Computed values

Formula  Symmetry  Functional  Remark  net magnetic moment μ [μB per atom]  observed
LuNiC2  Amm2  r2SCAN  -  0.00  -
triclinic Sr3Ga4O9  P-1, No. 2  r2SCAN  -  0.00  -
orthorhombic CeSi  Pnma, No. 62  r2SCAN  the magnetic order is undecided  0.73  saturation moment per atom = 0.875 μB (orthorhombic FeB-type, single crystal)
TiVGaN  P-3m1  r2SCAN  -  0.00  -
chalcopyrite CuGaTe2  I-42d  r2SCAN  -  0.00  -
monoclinic Ag2Ga2Te3Se  C2, No. 5  HSE06+D3  -  0.00  -
rhombohedral BaGe7P12  R-3, No. 148  r2SCAN  -  0.00  -
Ca4P2O  I4/mmm  r2SCAN  -  0.00  -
trigonal In2Sb2Te5  P-3m1, No. 164  vdW-DF-cx  -  0.00  -
LaTiRh  P4/nmm  r2SCAN  -  0.00  -
tetragonal Ag2CdSiO4  I-4, No. 82  HSE06  -  0.00  -
orthorhombic Li2MnH4  Cmmm, No. 65  r2SCANh  -  0.00  -
Ruddlesden-Popper Sr2TiO4  I4/mmm  r2SCAN+rVV10  -  0.00  -
ilmenite-type CoTiO3  -  r2SCAN+U  -  0.00  -
orthorhombic Sr2Pd3Si5  Ibam, No. 72  r2SCAN  -  0.00  -
monoclinic Hf2NiAs  P21/m, No. 11  r2SCAN  -  0.00  -
monoclinic CuP2  P21/c, No. 14  r2SCAN  -  0.00  -
orthorhombic LiCaAs  Pnma, No. 62  r2SCAN+rVV10  -  0.00  -
trigonal SnSb2Te3  P-3m1, No. 164  r2SCAN+rVV10  -  0.00  -
Ca3GaAs3  Pnma  r2SCAN  -  0.00  -
rock-salt TiC  -  PBEsol  -  0.00  -
orthorhombic BaPdIn3  Cmcm, No. 63  r2SCAN  -  0.00  -
GeSi7  R3m  r2SCAN  -  0.00  -
As2S5  Fdd2  r2SCAN  -  0.00  -